{"compound": "MgGeO3", "space_group": "#11", "system": "+1.2% isotropic strain within the (001) plane", "method": "r2SCAN+D3(BJ)", "remark": "without LO-TO splitting", "highest-frequency Γ mode without LO–TO splitting [cm⁻¹]": 864, "experiment": "unstrained MgGeO3 (R-3): highest zone-centre phonon 719 cm⁻¹ (powder, 293 K, Raman spectroscopy)"}
{"compound": "Ba2MgSeO6", "space_group": "Fm-3m", "method": "PBEsol", "remark": "without LO-TO splitting", "highest-frequency Γ mode without LO–TO splitting [cm⁻¹]": 667}
{"compound": "CdPb4Te5", "space_group": "#139", "method": "GFN1-xTB (tight binding)", "remark": "without LO-TO splitting", "highest-frequency Γ mode without LO–TO splitting [cm⁻¹]": 152}
{"compound": "Cs3SO4F", "space_group": "P-43m", "method": "r2SCAN", "remark": "without LO-TO splitting", "highest-frequency Γ mode without LO–TO splitting [cm⁻¹]": 1082}
{"compound": "ZnNi3", "space_group": "#221", "method": "MACE-MPA-0 (machine-learned potential)", "remark": "without LO-TO splitting", "highest-frequency Γ mode without LO–TO splitting [cm⁻¹]": 253}
{"compound": "AgBaC2", "space_group": "#123", "method": "PBEsol", "remark": "without LO-TO splitting", "highest-frequency Γ mode without LO–TO splitting [cm⁻¹]": 599}
{"compound": "Al3Fe4Ge", "space_group": "#123", "method": "HSE06", "remark": "doubtful: it relaxed to a cell whose proportions differ from the given one's by over 8%; without LO-TO splitting", "highest-frequency Γ mode without LO–TO splitting [cm⁻¹]": 381}
{"compound": "Ga2Ir2Gd", "space_group": "#139", "method": "MACE-MPA-0 (machine-learned potential)", "remark": "without LO-TO splitting", "highest-frequency Γ mode without LO–TO splitting [cm⁻¹]": 247}
{"compound": "MoP2", "space_group": "#12", "method": "PET-OMat-S (machine-learned potential)", "remark": "without LO-TO splitting", "highest-frequency Γ mode without LO–TO splitting [cm⁻¹]": 453}
{"compound": "As4Te4SeS", "space_group": "#10", "method": "LDA", "remark": "without LO-TO splitting", "highest-frequency Γ mode without LO–TO splitting [cm⁻¹]": 229}
{"compound": "Cs6OTe2", "space_group": "#164", "method": "PBEsol", "remark": "without LO-TO splitting", "highest-frequency Γ mode without LO–TO splitting [cm⁻¹]": 221}
{"compound": "TiNb2Al2", "space_group": "P4/mbm", "method": "HSE06", "remark": "without LO-TO splitting", "highest-frequency Γ mode without LO–TO splitting [cm⁻¹]": 475}
{"compound": "TiHf2S6", "space_group": "#164", "method": "rVV10", "remark": "without LO-TO splitting", "highest-frequency Γ mode without LO–TO splitting [cm⁻¹]": 329}
{"compound": "RhIrSrSe6", "space_group": "#149", "method": "r2SCAN", "remark": "without LO-TO splitting", "highest-frequency Γ mode without LO–TO splitting [cm⁻¹]": 218}
{"compound": "GeIn2Te4", "space_group": "R-3m", "system": "on the lattice of GeBi2Te4", "method": "r2SCAN+rVV10", "remark": "without LO-TO splitting", "highest-frequency Γ mode without LO–TO splitting [cm⁻¹]": 155}
{"compound": "Zr3BC3", "space_group": "#123", "method": "PBEsol", "remark": "without LO-TO splitting", "highest-frequency Γ mode without LO–TO splitting [cm⁻¹]": 1268}